Simulation summary

CaB4 in Pnma, no. 62; r²SCAN (remark: doubtful: the gap is so narrow that the bands may be crossed or inverted); theoretical band gap 0.03 eV
PbI2 in P3m1, sheet, 4 layers; HSE06; theoretical band gap 3.02 eV [expt.: PbI2 (R-3m): band gap = 2.8 eV (film, 2 layers, scanning tunnelling spectroscopy)]
LiRaAgAs2 in I-4m2, (100) surface, 9.2 Å film; HISS (remark: doubtful); theoretical band gap 0.37 eV
La3In2Ge, thin film exposing the (10-10) face, around 9 Å in thickness, indices relative to the ordered structure's axes, outermost In exchanged for Al; HSE06; theoretical band gap 0.00 eV
CaSn2S5 in Pmmn, no. 59; HISS; theoretical band gap 2.71 eV
Sc4SbTe3 in I4/mmm, no. 139, (100) face, 8.7 Å thick film; HISS; theoretical band gap 0.00 eV
ZnAlGaSe4 in Imma, no. 74; GW (G0W0@HSE06); theoretical band gap 1.67 eV
Zr3Ti2Zn, thin film exposing the (110) face, slab thickness of about 9 Å; HSE12s; theoretical band gap 0.00 eV
ordered In0.25Ga0.75Te0.75S0.25 in Cm, no. 8; r2SCAN+D3(BJ); theoretical band gap 0.86 eV
Ba3WO6 in C2/m, no. 12; HSE12; theoretical band gap 4.51 eV
ordered Cd0.25Zn0.75Se0.5Te0.5 in P3m1, no. 156, (11-20) face, 10.5 Å thick film; rMS-RPBEl; theoretical band gap 1.63 eV
Ca2IrZn6 in P-3m1, no. 164, (0001) face, 11.9 Å thick film; PBEsol; theoretical band gap 0.00 eV